{"compound": "rhombohedral BaZrO3", "space_group": "R-3c", "method": "rigid-ion Morse (force field)", "remark": "doubtful; without LO-TO splitting", "highest zone-center phonon [cm⁻¹]": 815, "observed": "BaZrO3 (cubic perovskite, Pm-3m): highest zone-centre phonon 516 cm⁻¹ (single crystal, infrared reflectivity with Kramers-Kronig analysis)"}
{"compound": "AgIn4AlTe8", "space_group": "P-42m", "method": "DFT (r2SCAN)", "remark": "without LO-TO splitting", "highest zone-center phonon [cm⁻¹]": 309}
{"compound": "monoclinic RbSnH", "space_group": "P21/m", "system": "on the lattice of KSnH", "method": "DFT (PBEsol)", "remark": "without LO-TO splitting", "highest zone-center phonon [cm⁻¹]": 1508}
{"compound": "cubic TaNb2Ru", "space_group": "F-43m", "method": "DFT (PBEsol)", "remark": "without LO-TO splitting", "highest zone-center phonon [cm⁻¹]": 235}
{"compound": "cubic ordered Mg0.25Hg0.75Te", "space_group": "P-43m", "method": "SG4", "remark": "without LO-TO splitting", "highest zone-center phonon [cm⁻¹]": 243}
{"compound": "hexagonal Zr2InN", "space_group": "P63/mmc", "system": "-0.75% biaxial strain in the (0001) plane", "method": "DFT (PBEsol)", "remark": "without LO-TO splitting", "highest zone-center phonon [cm⁻¹]": 536}
{"compound": "rhombohedral NaLuSe2", "space_group": "R-3m", "method": "DFT (r2SCAN)", "remark": "without LO-TO splitting", "highest zone-center phonon [cm⁻¹]": 190}
{"compound": "tetragonal WPt2Ni", "space_group": "I-4m2", "method": "PET-OMat-S (machine-learned potential)", "remark": "without LO-TO splitting", "highest zone-center phonon [cm⁻¹]": 191}
{"compound": "orthorhombic MgZn2Al3", "space_group": "Cmmm", "method": "DFT (PBEsol)", "remark": "without LO-TO splitting", "highest zone-center phonon [cm⁻¹]": 309}
{"compound": "cubic NiAuTe", "space_group": "F-43m", "method": "DFT (PBEsol)", "remark": "without LO-TO splitting", "highest zone-center phonon [cm⁻¹]": 185}
{"compound": "monoclinic ZrSSe", "space_group": "P21/m", "system": "+1.5% biaxial strain in the (100) plane, other dimensions held", "method": "HSE06+D3", "remark": "without LO-TO splitting", "highest zone-center phonon [cm⁻¹]": 312}
{"compound": "tetragonal NiCuSn4", "space_group": "P4/mmm", "system": "+1.2% shear strain between [110] and [001]", "method": "DFT (r2SCAN)", "remark": "without LO-TO splitting", "highest zone-center phonon [cm⁻¹]": 170}
{"compound": "Al5N2P3", "space_group": "R3m", "method": "DFT (r2SCAN)", "remark": "without LO-TO splitting", "highest zone-center phonon [cm⁻¹]": 732}
{"compound": "tetragonal ordered CdGe0.5Si0.5As2", "space_group": "I-4", "system": "at 6 GPa", "method": "DFT (PBEsol)", "remark": "without LO-TO splitting", "highest zone-center phonon [cm⁻¹]": 412}
{"compound": "cubic NbRuBi", "space_group": "F-43m", "method": "DFT (r2SCAN)", "remark": "without LO-TO splitting", "highest zone-center phonon [cm⁻¹]": 209}
{"compound": "tetragonal Ta4W", "space_group": "I4/m", "method": "EAM (force field)", "remark": "without LO-TO splitting", "highest zone-center phonon [cm⁻¹]": 170}